First-principles data

Within optB88-vdW, Rh$_{3}$Ir (Pm$\bar{3}$m, #221) (ε_[001] = +1.5%, uniaxial) is found to have an average volume per atom of 14.3 Å3/atom. Within rigid-ion Morse (force field), ZnAl2O4 spinel (Fd-3m) (-2.25% uniaxial strain along [111]) is found to have an average volume per atom of 9.2 Å3/atom. In experiments on unstrained ZnAl2O4 (Fd-3m), the volume is 9.44 Å³/atom (diffraction). Within DFT (PBEsol), KAlSeTe (I212121) is found to have an average volume per atom of 31.8 Å3/atom. Within DFT (PBEsol), mercuric molybdate (C2/c, #15) is found to have an average volume per atom of 13.6 Å3/atom. Measurements on it find a volume of 13.58 Å³/atom (diffraction). Within MS0, WRu$_{3}$N$_{4}$ (P3m1, #156) is found to have an average volume per atom of 11.1 Å3/atom. SrCuBr4 (I4/mcm) was studied in HSE06 hybrid DFT, where its average volume per atom equals 30.1 Å3/atom. ordered HgSe$_{0.5}$Te$_{0.5}$ (Pmmn, #59) was studied in SOGGA11, where its average volume per atom equals 25.2 Å3/atom. Within r2SCAN meta-GGA, Ba$_{2}$As (I4/mmm, #139) (-1.5% (100) biaxial strain) is found to have an average volume per atom of 37.1 Å3/atom. Experimentally, unstrained Ba2As (I4/mmm) has a volume of 38.07 Å³/atom (diffraction). Zn$_{5}$Hg$_{2}$S$_{6}$Se (Imm2, #44) was studied in DFT (PBEsol), where its average volume per atom equals 21.3 Å3/atom. PtSBr$_{2}$ (P2$_{1}$/m, #11) (+1% (100) biaxial strain) was studied in DFT-LDA, where its average volume per atom equals 22.6 Å3/atom. Ca$_{3}$Nb$_{2}$O$_{8}$ (R$\bar{3}$m, #166) was studied in r2SCAN meta-GGA, where its average volume per atom equals 14.4 Å3/atom. OsRuAs$_{4}$ (P2/m, #10) was studied in r2SCAN meta-GGA, where its average volume per atom equals 17.0 Å3/atom. NaBa$_{2}$AgBr$_{6}$ (R3, #146) was studied in r2SCAN+SOC, where its average volume per atom equals 34.8 Å3/atom. MgCdTe2 (Pm) was studied in BLYP, where its average volume per atom equals 39.3 Å3/atom. AgCuIn2Te4 (I-4) (at 3 GPa) was studied in PET-OMat-S+D3(BJ) (machine-learned potential), where its average volume per atom equals 29.8 Å3/atom. Within HSE06+D3(BJ), gallium monobromide (Cmcm, #63) is found to have an average volume per atom of 28.5 Å3/atom. Within DFT (PBEsol), TaNb2Mo2Rh (I4mm) (at 12 GPa) is found to have an average volume per atom of 15.4 Å3/atom. Within DFT-LDA, HfAlC$_{2}$ (P4/mmm, #123) is found to have an average volume per atom of 11.0 Å3/atom. InAuCu$_{2}$Sn$_{8}$ (I4/mmm, #139) was studied in r2SCAN meta-GGA, where its average volume per atom equals 25.0 Å3/atom. ordered Ga$_{0.75}$Al$_{0.25}$P$_{0.25}$As$_{0.75}$ (Pmm2, #25) (ε_[010] = -1.5%, uniaxial) was studied in r2SCAN meta-GGA, where its average volume per atom equals 22.0 Å3/atom. CaFeRuGe$_{2}$ (I$\bar{4}$m2, #119) was studied in DFT (PBEsol), where its average volume per atom equals 16.9 Å3/atom. ScAg$_{2}$Zn (Fm$\bar{3}$m, #225) was studied in DFT (PBEsol), where its average volume per atom equals 16.9 Å3/atom. Within r2SCAN meta-GGA, TiV2C2N (C2) is found to have an average volume per atom of 9.1 Å3/atom. Within HSE06 hybrid DFT, ordered CdSe$_{0.2}$Te$_{0.8}$ (R3m, #160) (-2% (0001) biaxial strain) is found to have an average volume per atom of 33.2 Å3/atom.